Calculated properties

Calculations on ZrGe5N8 (I-4) with DFT-r2SCAN yield a lattice constant a of 6.984 Å, a lattice constant c of 6.920 Å, a density of 5.574 g/cm³ and a mean distance to the nearest neighbour of 1.857 Å.
With DFT-PBEsol, we obtain for Y2IrNi3 (R-3m) a density of states within about 0.2 eV of the Fermi level of 0.909 states/eV per atom.
With HSE06+D3(BJ), we obtain for triclinic C$_{16}$H$_{14}$IN$_{3}$S$_{2}$ (P1) a computed smallest direct gap of 3.804 eV.
With HLE16, we obtain for Mg3Al2SiO8 (Cm) (+1% biaxial strain in the (010) plane, other dimensions held) a mean electron mass of 0.45 electron masses.
With DFT-r2SCAN, we obtain for orthorhombic Pt$_{3}$TiHf$_{4}$ (Cmmm) (using the Ta$_{4}$TiPt$_{3}$ cell parameters) a mean distance to the nearest neighbour of 2.745 Å and a mean distance from the Hf site to its 12 nearest neighbours of 2.874 Å.
Calculations on trigonal PtHf$_{2}$S$_{6}$ (P-3m1) with rev-vdW-DF2 yield a bulk modulus of 42 GPa.
Calculations on rhombohedral In₃KRb₂Sb₂ (No. 166) with DFT-HSE06 (remark: doubtful: it includes the strain energy of another functional's geometry) yield an energy of formation of -0.13 eV per atom.
Calculations on monoclinic W$_{2}$V (P2$_{1}$/m) with rMS-RPBEl yield a computed band gap of 0.00 eV.
Calculations on triclinic CrZr$_{2}$HfC$_{4}$ (P-1) (ordered variant in C2/m) with DFT-HSE06 yield a net moment of 0.26 μB per atom.
Calculations on trigonal Ni$_{3}$CoSiGe (P3m1) with DFT-PBEsol yield a density of states within about 0.2 eV of the Fermi level of 0.577 states/eV per atom.
Calculations on tetragonal ordered Al$_{2}$Sn$_{0.5}$Ge$_{0.5}$Te (I-4) (uniaxial [110] strain of +1.2%) with DFT-PBEsol yield a hole mass (harmonic mean over directions) of 0.183 m_e, an energy relative to the unstrained cell of 0.845 meV/atom and a uniaxial stress, positive in tension of 0.823 GPa.
Calculations on Rh3PtCu4 (P2/m) with DFT-PBEsol yield a density of states within about 0.2 eV of the Fermi level of 0.891 states/eV per atom.
Calculations on LiTaO2 (P63/mmc) with DFT-PBEsol yield an elastic constant C33 of 257.7 GPa, an elastic constant C44 of 65.61 GPa, a Poisson's ratio (Hill average) of 0.227, a longitudinal speed of sound in a polycrystal of 5.811 km/s, a transverse speed of sound in a polycrystal of 3.453 km/s and an elastic Debye temperature of 538.8 K.
Calculations on CsCl-type RuHf with DFT-PBEsol yield a density of states within about 0.2 eV of the Fermi level of 0.230 states/eV per atom and a mean Fermi velocity of 7.219 10⁵ m/s.
Calculations on cubic C$_{4}$H$_{12}$Br$_{4}$FeP (F-43m) (biaxial ε$_{∥}$ = -1%, (001) plane) with rVV10 (remark: without LO-TO splitting) yield a top optical phonon of 3048 cm⁻¹.
Experiment gives SbO2 (Pna21) a band gap of 3.26 eV (powder, UV-vis absorption at room temperature). With HSE12, we obtain for tetragonal SbO$_{2}$ (I4$_{1}$/amd) a computed band gap of 0.00 eV.